Computed values

cobalt oxide (Co3O4) (space group Fd-3m, cubic) was studied in DFT-LDA, where its elastic modulus C33 equals 367 GPa, its elastic modulus C44 equals 83.5 GPa and its elastic modulus C66 equals 83.5 GPa. Within RPBE, FeGe(OH)6 (space group P1) is found to have a net magnetic moment μ of 0.14 μ_B/atom. strontium cadmium antimonide (SrCd2Sb2) (space group P-3m1, trigonal) was studied in BLYP, where its heat of formation equals -0.55 eV atom⁻¹. Within B3LYP, monoclinic CrCl3 (remark: it relaxed far from the starting structure) is found to have a calculated direct band gap of 4.21 eV. Experimentally, it has an optical gap of 3.1 eV (monoclinic layered, optical transmission). orthorhombic K2SO4 was studied in HSEsol (remark: without LO-TO splitting), where its highest Γ-point phonon frequency equals 1209 cm-1. Measurements on it find a highest zone-centre phonon of 1146 cm⁻¹ (powder, Raman). C-type Gd2O3 was studied in r²SCAN0, where its calculated band gap Eg equals 6.18 eV. In experiments on Gd2O3 (Ia-3), the band gap is 5.5 eV. manganese tungsten oxide (MnWO4) (space group P2/c, monoclinic) was studied in r²SCAN, where its heat of formation equals -2.30 eV atom⁻¹. When it is measured, the formation enthalpy is -2.2804 eV/atom (298 K, derived using literature thermochemical data, hydrogen reduction equilibrium). Within HSE, calcium iodide (CaI2) (space group P-3m1, trigonal) is found to have a volume of 45.9 A^3/atom.